compound	space group	case	functional	remark	result	lab value
Mn(H2PO3)(H2PO2)	Cc, monoclinic	-	r2SCAN+U+rVV10	-	maximum on-site magnetic moment 4.21 μB; μ_0M_s 0.00 T; energy of the lowest non-ferromagnetic order relative to the ferromagnetic state -2 meV per magnetic atom	-
tetragonal Ti$_4$Sr$_9$O$_{17}$	I4/mmm	(001)-oriented surface	r2SCAN	-	surface energy 0.75 J/m²	-
hexagonal Co$_3$Mo$_2$Si	P6$_3$/mmc	-	PBEsol	-	volumetric mass density 9.38 g/cm^3; energy relative to the most stable decomposition products -37 meV per atom; electronic density of states at the Fermi level N(E$_F$) 1.19 per eV per atom	-
cubic RuSrSi	P2$_1$3	-	r2SCAN	-	volumetric mass density 5.30 g/cm^3; energy relative to the most stable decomposition products 274 meV per atom; atomization energy per atom 4.63 eV per atom; electronic density of states at the Fermi level N(E$_F$) 0.38 per eV per atom	-
monoclinic Ga$_2$MgI$_8$	C2/m	-	r2SCAN+rVV10	-	ΔE$_f$ -0.72 eV per atom	-
Sc6Rh8Pb3	P3m1	-	r2SCAN	-	modulus of rigidity (G) 63 GPa; Young modulus 164 GPa	-
tetragonal Cu$_2$SrO$_4$	P4/mnc	(100)-oriented surface	the study of adsorption in HSE06 (starting from r2SCAN's structures)	-	ΔE$_{ads}$(OH) at the HSE06 level 2.36 eV	-
SnSe5	C2/m	-	G0W0 with spin-orbit coupling	-	theoretical bandgap energy 0.80 eV	-
Zr2Sb	P63/mmc	-	r2SCAN	-	ΔE$_f$ -0.57 eV per atom	-
cubic CrCu$_3$S$_4$	P-43m	-	HSE06	-	theoretical bandgap energy 0.00 eV	-
corundum-type In$_2$O$_3$	R-3c	-	HSE06	-	theoretical smallest direct gap 2.80 eV	In2O3 (cubic, Ia-3): band gap = 2.8 eV (direct)
triclinic Cu$_{31}$YCa$_{16}$O$_{64}$	P1	-	r2SCAN+U	-	energy relative to the most stable decomposition products 16 meV per atom	-
rhombohedral Sc$_2$Te$_2$S	R-3m	-	r2SCAN	-	magnetic moment 0.00 Bohr magnetons per atom	-
monoclinic Ti$_2$HfO$_6$	C2/m	-	r2SCAN	-	mean specific surface energy of the Wulff polyhedron 0.96 J/m²; relative area of the most exposed facet family in the Wulff construction 38 %; flatness of the Wulff polyhedron 1.04; elongation of the Wulff polyhedron 1.47; Wadell sphericity of the Wulff polyhedron 0.88; ΔE$_f$ (5 nm particle) -3.321 eV per atom	-
rhombohedral Ir$_2$BaO$_6$	R3	-	r2SCAN	-	bulk modulus K 90 GPa	-
Ba5Bi3O	I4/mcm	-	r2SCAN+rVV10	-	ΔE$_f$ -1.59 eV per atom	-
β-GaTe	-	-	HSE06	-	theoretical bandgap energy 1.16 eV	GaTe (P63/mmc): smallest direct gap = 1.45 eV (film, optical transmission)
hexagonal In$_3$Y$_2$LaO$_9$	P6$_3$cm	(11-20)-oriented surface	r2SCAN	on (11−20), with the saddle 0.71 eV below the gas	r²SCAN barrier height E$_b$ for dissociative chemisorption of gaseous H$_2$O 0.00 eV	-
rhombohedral BiY$_3$O$_6$	R-3	-	r2SCAN	-	theoretical smallest direct gap 3.56 eV	-
cubic HgLi$_2$Cl$_4$	Fd-3m	(100)-oriented surface	band alignment in G0W0 (on r2SCAN's bands)	about 0.5 eV more on a face of like energy	G0W0 ionization potential 9.27 eV; one-shot GW electron affinity at the most stable facet 4.24 eV	-
triclinic BeLa$_7$Ca$_{16}$Sb$_8$O$_{48}$	P1	-	r2SCANh	-	ΔE$_f$ -2.79 eV per atom	-
C14 Co$_2$Mg	P6$_3$/mmc	-	r2SCAN	-	volumetric mass density 5.97 g/cm^3; energy relative to the most stable decomposition products 24 meV per atom; atomization energy per atom 3.70 eV per atom; electronic density of states at the Fermi level N(E$_F$) 0.78 per eV per atom	-
triclinic V$_2$Co$_2$O$_7$	P-1	-	r2SCAN	-	volume per atom 12.1 Å³ per atom	V2Co2O7 (P21/c): volume = 11.71 Å³/atom (diffraction)
LiCu2TaTe4	P-42m	(001) surface	r2SCAN+rVV10	may be polar	surface energy 0.49 J/m²	-
orthorhombic Co$_5$Fe$_2$YB$_2$	Cmmm	-	r2SCAN	the magnetic order is undecided	magnetic moment 0.00 Bohr magnetons per atom	-
Y2Ir	Pnnm	-	r2SCAN	-	volumetric mass density 7.88 g/cm^3; energy relative to the most stable decomposition products 42 meV per atom; atomization energy per atom 5.85 eV per atom; electronic density of states at the Fermi level N(E$_F$) 0.98 per eV per atom	-
cubic PbCa$_7$O$_8$	Fm-3m	-	r2SCAN	-	theoretical bandgap energy 3.05 eV	-
Y6WO12	R-3	-	r2SCAN+rVV10	-	magnetic moment 0.00 Bohr magnetons per atom	-
h-BN-type MgO	-	-	HSE06	-	magnetic moment 0.00 Bohr magnetons per atom	-
tetragonal GaHf$_9$Ge$_4$	I4/mcm	O$_{i}$ defect	r2SCAN	-	binding energy of an extra oxygen atom to the host lattice 5.07 eV; effective volume of one added oxygen atom 6.8 Å3; total magnetic moment of the cell with one extra O atom relative to the pristine cell 0.00 μB	-
delafossite TaCuN$_2$	R-3m	-	r2SCAN	-	modulus of rigidity (G) 67 GPa; Young modulus 183 GPa	-
Fe2Ga2S5	P63/mmc	-	r2SCAN+rVV10	-	volumetric mass density 4.03 g/cm^3; energy relative to the most stable decomposition products 41 meV per atom; atomization energy per atom 4.14 eV per atom; electronic density of states at the Fermi level N(E$_F$) 0.56 per eV per atom	-